Simulation summary

r2SCAN meta-GGA predicts that the (11-20) face of NiCu2Al3 intermetallic (space group No. 164) (nonmagnetic calculation) has a WF of 4.7 eV. r2SCAN meta-GGA gives LiMgNi3Al2 intermetallic (space group No. 107) a crystallographic density D_x of 4.78 g/cc, an energy above the convex hull of competing phases of 41 meV per atom, a cohesion energy of 3.89 eV atom⁻¹ and a N(E_F) of 0.51 per eV per atom. r²SCANh gives the strontium platinum tin oxide Sr7PtSn8O24 (space group No. 99) a static dielectric constant κ of 22. RPBE gives the (112) face of BaRhPdInSn (space group No. 129) a ΔE_O (RPBE) of 0.06 eV, a CO adsorption energy (RPBE) of -1.55 eV and a relative adsorption energy E_ad(O) − E_ad(CO) at the RPBE level of 1.61 eV. a learned potential, on a structure that the potential relaxed and DFT didn't gives YMg2 intermetallic (space group No. 137) a MLIP-relaxed volume (no DFT relaxation) of 26.14 Å3/atom, an energy of formation ΔE_f from a machine-learned interatomic potential at the geometry optimized with that potential rather than DFT of -0.012 eV atom⁻¹ and a MLP-predicted formation energy with respect to competing phases for a structure relaxed by the MLP only, without DFT of 86 meV per atom. Experiment gives YMg2 (P63/mmc) a volume of 25.65 Å³/atom (diffraction) and a formation enthalpy of -42.61 kJ/mol, or -0.1472 eV/atom (calorimetry). r2SCAN meta-GGA gives Rb3Ta5O14 (space group P-62m) a formation enthalpy of -2.9 eV atom⁻¹. r2SCAN meta-GGA predicts that the rhenium platinum boride Re3Pt9B4 (space group No. 189) has a magnetic moment of 0.0 μB/atom. r2SCAN meta-GGA gives the (102) face of calcium yttrium sulfide Ca3YS4 (space group No. 47) a surface energy σ of 0.6 J m⁻².